Crystal	Space group	Case	Functional	Remark	Result	measured
HfTaNbC3	P3m1	Ti substituting for Hf, 1 in 4	PET-OMAD-S (machine-learned potential)	-	substitution energy 0.28 eV	-
(001)-oriented Na₃HF₂ surface	C2/m	12.7 Å film	DFT-LDA	-	electron affinity 0.93 eV	-
CuPt-ordered InGaP₂	R3m	neutral P vacancy defect (next to 1 Ga and 3 In), under +1.5% of biaxial strain in the (0001) plane ({111} on the underlying cubic axes), 28-atom cell	DFT (PBE)	-	mean outward shift of the defect site's first shell of neighbours -0.182 Å; largest shift of a host atom 0.404 Å	-
W₂Mo₃S₃Se₇	Cm	nanosheet, 2 layers	r2SCAN meta-GGA	doubtful	ionization energy 5.45 eV	-
CsCl-type LiHg	Pm-3m	-	DFT (PBE)	-	computed band gap 0.00 eV	-
(111)-oriented C surface	Fd-3m	12.3 Å film, hydrogen-capped	rev-vdW-DF2	-	surface energy relative to the bulk and H2 molecules -0.547 J/m²	-
WNi4	I4/m	(001) surface, 5.3 Å film	MACE-MPA-0 (machine-learned potential)	-	surface energy 3.00 J/m2	-
Cd3ZnS2Se2	Pm	Ga substituting for Cd (site 3 of 3), 1 in 12	WC	doubtful: it includes the strain energy of another functional's geometry	substitution energy 0.79 eV	-
Hf2GeSi3N8	Pm	-	DFT (PBE)	doubtful	energy of formation -0.91 eV/atom	-
beta-AlH₃	-	-	DFT (PBEsol)	-	static permittivity 7.7	-
SnSi₁₃	R3	neutral Xe at an interstitial site, 42-atom cell, Si-rich	DFT (PBEsol)	-	defect formation energy 6.08 eV	-
Ge₅Si₇	P3m1	neutral Ge vacancy defect (site 4 of 5), 36-atom cell, Si-rich	r2SCAN meta-GGA	doubtful: it includes the strain energy of another functional's geometry	defect formation energy 3.82 eV	-
Au5CuSn6	P-3m1	(10-10) surface, 3.7 Å film	PBE+D3(BJ)	-	density of states within about 0.2 eV of the Fermi level 0.604 states/eV per atom	-
PbCdSSe	R3m	(11-20) surface, 4.0 Å film	DFT (PBEsol)	-	electron affinity 3.45 eV	-
Hg₂Zn₃S₂Se₃	Cm	neutral Se vacancy defect (next to 1 Hg and 3 Zn), 30-atom cell, from the pure elements	DFT (PBEsol)	-	defect formation energy 2.27 eV	-
hcp Ru	-	-	DFT (PBEsol)	-	lattice constant a 2.691 Å; lattice constant c 4.241 Å	a = 2.704, c = 4.279 Å (293 K, graphical extrapolation from 303 K, X-ray diffraction)
Fe₂CoNi₅	Pmmm	-	DFT (PBEsol)	-	lattice constant a 3.468 Å; lattice constant b 3.529 Å; lattice constant c 6.930 Å	-
(11-20)-oriented PbSnSe₂ surface	R-3m	8.7 Å film	r2SCAN meta-GGA	doubtful: it includes the strain energy of another functional's geometry	surface energy 0.24 J/m2	-
WMo2S6	Cm	sheet, 1 layer	PBE+D3(BJ)	-	electron affinity 4.15 eV	-
MnGa	-	(110) film, about 9 Å thick ({100} on the underlying cubic axes)	WC	-	work function 4.49 eV	-
LiAgTa₂O₆	R32	-	r2SCAN meta-GGA	-	bulk modulus 164 GPa	-
(11-20)-oriented K₄ZnAs₂ surface	R-3m	14.2 Å film	r2SCAN meta-GGA	-	electron affinity 2.18 eV	-
Co₃NiSi₄	R3	Pt-on-Ni substitution, 1 in 4	r2SCAN meta-GGA	-	density of states within about 0.4 eV of the Fermi level 0.332 states/eV per atom	-
CoCuAl2	P4/mmm	(110) surface, 8.0 Å film	DFT (PBEsol)	-	net moment 0.04 μB/atom	-
WP	P-6m2	-	DFT (PBEsol)	-	lattice constant a 3.210 Å; lattice constant c 3.193 Å; density 12.52 g/cm³; mean distance to the nearest neighbour 2.446 Å; shortest distance between two atoms 2.446 Å	WP (MnP-type, Pnma): density 12.3 g/cm³
Ga2AlN3	Imm2	(010) surface, 19.1 Å film	MACE-MPA-0 (machine-learned potential)	-	surface energy 1.59 J/m2	-
WVSe₄	P-6m2	neutral Se vacancy defect (next to 3 W), 24-atom cell	r2SCAN meta-GGA	-	density of states within about 0.4 eV of the Fermi level 0.245 states/eV per atom; spin polarisation near the Fermi level -25.85 %; net spin moment of the cell 3.973 μB; largest spin moment on one atom 1.098 μB	-
AlGa₃PAs₃	Pm	-	PBE+D3	-	volume 22.7 Å³/atom	-
B2 PdCu	Pm-3m	(110) surface, 6.3 Å film	DFT-LDA	doubtful	density of states within about 0.2 eV of the Fermi level 0.856 states/eV per atom	-
(101)-oriented CuO surface	P4₂/mmc	10.1 Å film	BLYP+U	doubtful: it includes the strain energy of another functional's geometry	surface energy 0.39 J/m2	-
(110)-oriented zinc blende GaBi surface	-	9.0 Å film	vdW-DF-cx	-	surface energy 0.47 J/m2	-
NiFe	P-6m2	-	EAM (force field)	-	volume 10.6 Å³/atom	NiFe (P4/mmm): volume 11.49 Å³/atom (diffraction)